Se4 V1 Zr1 (P2_1, #4), neutral native zirconium interstitial, 24-atom supercell, elemental reference states by r²SCAN (remark: doubtful: it includes the strain energy of another functional's geometry) → defect formation energy -1.92 eV
Co8 N1 (Fm-3m, #225), (111) face, thickness t = 16.4 Å by HSE (remark: doubtful: it includes the strain energy of another functional's geometry) → surface energy 1.61 J/m2
Rh1 Si2 Ti2 (C2/m, #12) by r²SCAN → shortest distance between two atoms 2.302 Å
Bi2 Fe1 Hf1 O6 (P2_1/c, #14), (010) face, thickness t = 12.0 Å by r²SCAN → net moment 0.40 μB/atom
Ca1 Mg8 Rh4 (C2/m, #12), neutral native rhodium interstitial, cell size N_atoms = 26 by HSEsol → density of states within about 0.4 eV of the Fermi level 0.341 states/eV per atom
Hf2Ta2SSe7 (P3m1), Nb substituting for Ta (next to 3 S and 3 Se), 1 in 6 by MS0 (remark: doubtful: it includes the strain energy of another functional's geometry) → substitution energy -0.23 eV
Al1 Fe1 Hf1 Rh1, (110)-cut slab, with a thickness of about 9 Å by r²SCAN → net moment 0.24 μB/atom
Ta5W4Al (P4/mmm) by EAM (force field) → volume 17.1 Å³/atom
N4 Ta1 W3 (C2, #5) by TM (remark: doubtful: it includes the strain energy of another functional's geometry) → energy of formation -0.45 eV/atom
In8 Sn3 Sr3 (C2/m, #12), neutral tin vacancy (10-fold site), 28-atom supercell, elemental reference states by PET-OMAD-S (machine-learned potential) → defect formation energy 0.17 eV
Al12 V1 (Im-3, #204), aluminum-site germanium, site fraction 1/24 by DFT-LDA → density of states within about 0.4 eV of the Fermi level 0.484 states/eV per atom
potassium dichloroiodate(I) (KICl2) (C2/c, #15), (001) face, thickness t = 13.0 Å by sX-LDA → ionization energy 7.01 eV
Cu4 Ga6 La1 (P-6m2, #187), neutral lanthanum-on-copper antisite defect (8-fold site), cell size N_atoms = 33 by GGA-PBEsol → density of states within about 0.4 eV of the Fermi level 0.332 states/eV per atom
Ac2Cd2AsPO2 (Imma) by GGA-PBEsol → energy of formation -1.84 eV/atom
Ra2SrPo3 (P-3m1), (10-10) surface, 4.4 Å film by GGA-PBEsol → surface energy 0.61 J/m2
La1 Li3 Nb4 O12 (Im-3, #204), niobium-site zirconium, site fraction 1/8 by GGA-PBEsol → density of states within about 0.4 eV of the Fermi level 0.178 states/eV per atom
gadolinium orthoniobate (GdNbO4) (I4_1/amd, #141) by r²SCAN → calculated band gap 4.47 eV; vs experimental value: GdNbO4 (monoclinic fergusonite, C2/c): band gap 4.93 eV (powder, UV-vis diffuse reflectance)
Cu1 Ir2 Pd1 (F222, #22) by PBEsol+DMFT → largest lasting moment of a d shell in the paramagnet 0.024 μB, largest instantaneous moment of a d shell 0.808 μB, mass enhancement of the quasiparticles 1.010
barium tungsten oxide (BaWO4) (C2/c, #15), tungsten-site calcium, site fraction 1/4 by HSE → lattice constant c 12.87 Å, mean distance from the doped site to its 4 nearest neighbours 2.282 Å, change in volume per atom 2.988 %
Al3 Ba1 Zn1 (I4mm, #107), aluminum-site germanium (5-fold site), site fraction 1/15 by r²SCAN → density of states within about 0.4 eV of the Fermi level 0.307 states/eV per atom
silicon dioxide (SiO2) (R-3, #148) by HSE → lattice constant a 12.59 Å, lattice constant c 7.376 Å
Ni1 Pt5, (010)-cut slab, ~12 Å thick, outermost Pt replaced by Cu by GGA-PBEsol → work function 4.52 eV
rock-salt YS (Fm-3m), Se substituting for S, 6.25% Se by HSE → density of states within about 0.4 eV of the Fermi level 0.404 states/eV per atom
Ga1 In1 Te3 (P2_1/c, #14), (001) face, thickness t = 22.1 Å by rMS-RPBEl → electron affinity 4.09 eV